1. Nb₄S₇Se (Cm): r2SCAN+rVV10 (remark: doubtful) electronic DOS in a window of about ±0.4 eV centered on the Fermi energy 0.638 states/eV per atom
2. rock-salt BrK, under an applied pressure of 2 GPa: HSE06 calculated band gap 5.73 eV [observed: BrK (rock salt, Fm-3m) at ambient pressure: band gap = 7.4 eV (mostly low-temperature values)]
3. wurtzite CuCl (P63mc), +1.5% biaxial strain in the (0001) plane: PBE E(ε) − E(0) 1.124 meV atom⁻¹, mean in-plane stress σ∥ (positive = tensile) 0.965 GPa
4. Ga2TeSe (P-3m1): PBE0 calculated minimum direct energy gap 1.812 eV [observed: GaTe0.5Se0.5 (alloy, monoclinic, C2/m): band gap = 1.8 eV (nanostructure, photoluminescence)]
5. CdMgS₂ (R-3m): TASK (remark: doubtful) hole effective mass mh* harmonically averaged over directions 0.797 m0
6. Ti2N2O (Cmc21), +0.75% biaxial strain in the (010) plane: AM05 (remark: doubtful) hole effective mass mh* harmonically averaged over directions 1.825 m0
7. Zn₃Zr (Pm-3m): PBE B0 96 GPa
8. MnNiPdPt (Pmmm): PBEsol V/N 13.2 Å^3/atom
9. CoAu2Cu (C2/m), +2% biaxial strain in the (100) plane: r2SCAN electronic DOS in a window of about ±0.2 eV centered on the Fermi energy 0.518 states/eV per atom, average vF 4.805 10⁵ m/s, spin polarization near the Fermi level -48.01 %, highest spin magnetic moment among all atomic sites 2.098 Bohr magnetons
10. Al₂InN₃ (Immm): LDA V/N 9.6 Å^3/atom
11. Na2CO3 (C2/m), +3% uniaxial strain along [001], other dimensions held: HSE06@PBE calculated minimum direct energy gap 5.790 eV
12. BFeO₄Pb (Pnma): PBE+U enthalpy of formation -2.10 eV/atom
13. BiKSe₆Zr₂ (P4/mmm): PBE density 5.174 g/cm³, mean NN distance 2.806 Å, lattice constant a 5.319 Å, unit-cell edge length c 10.26 Å, average Zr-site bond length (6 nearest neighbors) 2.655 Å
14. 4H-CSi (P6₃mc), (0001)-plane biaxial strain: +1.5%: PBE+D3 calculated band gap 2.20 eV [observed: unstrained CSi (4H, P63mc): band gap = 3.26 eV (indirect)]
15. Nb₂O₅ (Pmmn): HSE06@PBE calculated minimum direct energy gap 4.839 eV [observed: Nb2O5 (orthorhombic T-phase, Pbam): band gap = 3.42 eV (powder, UV-vis spectroscopy)]
16. Ti3SiO8 (C2/m): PBEsol V/N 9.8 Å^3/atom